Simulation summary

triclinic CuW (#2)
functional: EAM (force field)
remark: doubtful
V/N: 14.7 Å^3/atom

1T-MnSe2
functional: BEEF-vdW
remark: doubtful: it relaxed to a cell whose proportions differ from the given one's by over 8%
V/N: 23.6 Å^3/atom
measured: MnSe2 (Pa-3): volume 22.02 Å³/atom (diffraction)

rhombohedral CdPb3Se2Te2 (#160)
functional: HSE06
effective mass of electrons: 0.54 m0

AuAt (F-43m)
functional: HSE06
calculated E_gap: 0.00 eV

monoclinic As2In5PSb2 (#12), under +6.75% shear between [001] and [010]
functional: r²SCAN+SOC
DOS within ~0.2 eV of EF: 0.444 states/eV per atom

SrCaHf2O6 (Imm2)
functional: DD-PBE0
calculated smallest valence-to-conduction band gap at the same k-point: 6.443 eV

monoclinic Ag3Ni2Pd5 (#6)
functional: HSE06
remark: doubtful
V/N: 15.2 Å^3/atom

Heusler AlNbRu2, ε_[111] = +0.5%, uniaxial
functional: PBEsol
calculated E_gap: 0.00 eV

rhombohedral Br6LiRu (#148)
functional: SevenNet-l3i5 (machine-learned potential)
remark: not the ground state
compression modulus: 12 GPa

PtAuIn (Imma)
functional: PET-OMat-S (machine-learned potential)
compression modulus: 111 GPa

monoclinic KLaRbS3TeY (#6)
functional: HISS
remark: doubtful
effective mass of electrons: 0.63 m0

rhombohedral Br6Ga2Pb (#146), under biaxial strain of -4.5% in the (0001) plane
functional: rVV10
remark: without LO-TO splitting
highest-frequency Γ mode without LO–TO splitting: 292 cm-1

monoclinic Ga2HgS2Se2 (#5), under +1.5% shear between [100] and [010]
functional: PBEsol
softest optical mode frequency at q = 0 (negative if unstable): 48.85 cm-1

rhombohedral Al7As2Sb5 (#160)
functional: r²SCAN
a-axis length: 4.269 angstrom
cell length c: 73.27 angstrom
volumetric mass density: 4.082 g cm⁻³
⟨dNN⟩: 2.580 angstrom

BAl6Sb6As (R3m)
functional: HSE06
ΔHf: -0.15 eV atom⁻¹

YZrSb2 (R-3m)
functional: PBEsol
V/N: 26.1 Å^3/atom